First-principles data

formula	symmetry	case	functional	calculated VBM–CBM gap [eV]	measured
3R-GaSe	-	sheet, 1L	HSE06@PBE	2.9	GaSe (R3m): band gap 3.5 eV (film, doped, 1 layer, 77 K, Scanning tunnelling spectroscopy)
β-tridymite SiO2	P63/mmc	-	GGA-PBEsol	5.4	SiO2 (phase not stated): band gap 9.0 eV (indirect)
Zr2TiSe6	#12	-	r2SCAN+D3(BJ)	0.3	-
Al6GaBAs8	#156	-	MS2	0.6	-
RbCd4As3(11-20)	#166	film thickness 8.9 Å	GGA-PBE	0.3	-
rhombohedral Bi(0001)	#166	film thickness 3.8 Å	LDA	0.5	bulk Bi (R-3m): smallest direct gap 0.01 eV (0 K, L-point gap of a semimetal, indirect band overlap)
Zr2N2ClBr	#160	-	r²SCAN	1.9	-
orthorhombic MgSiN2	-	-	HSE06	5.5	band gap 5.6 eV (wurtzite-type superstructure, orthorhombic, powder, X-ray absorption and emission spectroscopy)
SrCu2Ga	#166	-	r²SCAN	0.0	-
h-WO3	#191	-	HSE06	1.7	WO3 (hexagonal, P6/mmm): optical gap 3.17 eV (nanostructure, hydrothermal nanosheet film grown with 20% ethanol, UV-Vis Tauc plot)
In2AlP3(010)	#44	film thickness 12.2 Å	HSE06@PBE	1.9	-
In2AlSb3	#156	-	LAK	0.8	-
Nb2CN(11-20)	#166	film thickness 6.3 Å	GGA-PBE	0.0	-
LaYSb2(11-20)	#166	film thickness 6.8 Å	GGA-PBE	0.0	-
monoclinic HfO2(010)	#14	film thickness 7.7 Å	GGA-PBE	2.2	bulk HfO2 (monoclinic, P21/c): band gap 6.0 eV (approximate)
BaSrNbTiO6	#129	-	HSE06	0.0	-